Crystal, Space group, Case, Functional, Remark, Result, measured
hexagonal GaInO3, P6_3/mmc, "Bi incorporated on the In sublattice (BiIn), 1 of 6 replaced", RS-DDH, -, calculated largest gap near EF 3.073 eV; calculated E_gap (HOMO-LUMO) 3.073 eV, "undoped GaInO3 (β-Ga2O3 type, C2/m): band gap 3.3 eV (approximate)"
CaB2SnO6, R-3, "neutral Ca vacancy (VCa), 40 atoms/cell", r²SCAN0, -, calculated largest gap near EF 5.427 eV; calculated E_gap (HOMO-LUMO) 0.553 eV; M_tot per cell 2 Bohr magnetons; largest on-site spin moment 0.216 Bohr magnetons, -
Ga4Se3Te3, Cm, "neutral Se vacancy (VSe) (site 2 of 3), 30 atoms/cell", r²SCAN0, -, calculated largest gap near EF 2.441 eV; calculated E_gap (HOMO-LUMO) 2.441 eV, -
Al7P4As3, Cm, "neutral Al vacancy (VAl) (site 4 of 7), 42 atoms/cell", HSE12s, -, calculated largest gap near EF 1.012 eV; calculated E_gap (HOMO-LUMO) 0.608 eV; M_tot per cell 3 Bohr magnetons; largest on-site spin moment 0.315 Bohr magnetons, -
BiNa2Cs, R-3m, "neutral Ar at an interstitial site (Ar_i), 32 atoms/cell", hybrid DFT (HSE06), -, calculated largest gap near EF 0.426 eV; calculated E_gap (HOMO-LUMO) 0.426 eV, -
PbHfO3, P21/m, "Sb substituting for Pb, 12.5% Sb", DFT-PBEsol, -, calculated largest gap near EF 2.016 eV; calculated E_gap (HOMO-LUMO) 0.000 eV, "undoped PbHfO3 (perovskite, Pbam): band gap 3.4 eV (optical measurement)"
Sc2Ga2GeO8, C2/m, "neutral O vacancy (next to 3 Ga and 1 Sc), 26-atom cell", M08-HX, -, calculated largest gap near EF 6.027 eV; calculated E_gap (HOMO-LUMO) 6.027 eV, -
AlAgMg2S4, I-42m, "Fe incorporated on the Mg sublattice (FeMg), 1 of 16 replaced", HSE06+SOC, -, calculated largest gap near EF 3.343 eV; calculated E_gap (HOMO-LUMO) 3.343 eV; M_tot per cell 3.997 Bohr magnetons; largest on-site spin moment 3.571 Bohr magnetons; largest absolute orbital contribution to an atom's magnetic moment 0.141 Bohr magnetons, -
H4MnPO5F, P-1, "neutral H vacancy (site 4 of 4), 24-atom cell", hybrid DFT (HSE06), doubtful, calculated largest gap near EF 2.283 eV, -
Ca2Nb2O7 (calcium pyroniobate), Fd-3m, -, DSH, -, calculated largest gap near EF 3.677 eV; calculated E_gap (HOMO-LUMO) 3.677 eV, Ca2Nb2O7 (phase not stated): band gap 4.3 eV (powder)
In3Sc2Y2N7, R3m, "neutral Sc-on-Y antisite (ScY) (site 1 of 2), 42 atoms/cell", DD-RSH-CAM, -, calculated largest gap near EF 2.379 eV; calculated E_gap (HOMO-LUMO) 2.379 eV, -
Gd2NCl3, Pbcn, -, DFT (r2SCAN), -, calculated largest gap near EF 3.458 eV; calculated E_gap (HOMO-LUMO) 3.458 eV, -
SnS2, I41/amd, "Ir substituting for Sn, 1 in 8", hybrid DFT (HSE06), "doubtful: a hybrid seldom loses a moment, so this one has probably kept a false state from its start", calculated largest gap near EF 1.776 eV; calculated E_gap (HOMO-LUMO) 0.000 eV; M_tot per cell 0.000 Bohr magnetons; largest on-site spin moment 0.000 Bohr magnetons, "undoped SnS2 (CdI2 type, berndtite, P-3m1): band gap 2.2 eV"
VZnF5, C2/c, -, MS0, doubtful, calculated largest gap near EF 2.451 eV, -
K2RbI3, P-3m1, -, DFT (r2SCAN), -, calculated largest gap near EF 4.517 eV; calculated E_gap (HOMO-LUMO) 4.517 eV, -
SnGeTe2, Cm, "neutral Sn-on-Ge antisite (SnGe) (site 3 of 4), 48 atoms/cell", PBE0-1/3+SOC, "doubtful: the k-mesh, or the interpolation on it, may be too coarse", calculated largest gap near EF 1.259 eV; calculated E_gap (HOMO-LUMO) 1.259 eV, -
CrAgSrSe3, P2_1/m, "neutral Sr vacancy (VSr), 24 atoms/cell", r²SCANh, "doubtful: the moment doesn't fit the electron count, so bands are partly filled on this k-mesh", calculated largest gap near EF 0.627 eV; calculated E_gap (HOMO-LUMO) 0.000 eV; M_tot per cell 10.5 Bohr magnetons; largest on-site spin moment 3.320 Bohr magnetons, -
La2Hf3O9, I23, "neutral O vacancy (site 2 of 2), 28-atom cell", hybrid DFT (HSE06), -, calculated largest gap near EF 3.267 eV; calculated E_gap (HOMO-LUMO) 1.080 eV, -
AlBAs2, P1, "neutral Al-on-B antisite (AlB) (site 1 of 3), 24 atoms/cell", hybrid DFT (HSE06), -, calculated largest gap near EF 1.281 eV; calculated E_gap (HOMO-LUMO) 1.281 eV, -
AlGa6As4Sb3, P1, "neutral As-on-Sb antisite (AsSb) (site 3 of 3), 28 atoms/cell", r²SCAN+rVV10, -, calculated largest gap near EF 0.639 eV; calculated E_gap (HOMO-LUMO) 0.639 eV, -
TaLa2KO6, C2/m, -, DFT (LDA), -, calculated largest gap near EF 3.782 eV; calculated E_gap (HOMO-LUMO) 3.782 eV, -
Zn6S3Se2Te, C222, "neutral Se vacancy, 24-atom cell", DD-RSH-CAM, -, calculated largest gap near EF 2.671 eV; calculated E_gap (HOMO-LUMO) 2.671 eV, -
Al7As5Sb2, Cm, "neutral Cu at an interstitial site (Cu_i), 28 atoms/cell", hybrid DFT (HSE06), -, calculated largest gap near EF 0.394 eV; calculated E_gap (HOMO-LUMO) 0.000 eV, -
Ag2BiO3, Pnn2, "P substituting for O (site 1 of 3), 1 in 12", r²SCAN+D3(BJ)-ATM, -, calculated largest gap near EF 0.834 eV; calculated E_gap (HOMO-LUMO) 0.000 eV, "undoped Ag2BiO3 (orthorhombic Pnn2): band gap 1.25 eV (ceramic, spectroscopic ellipsometry)"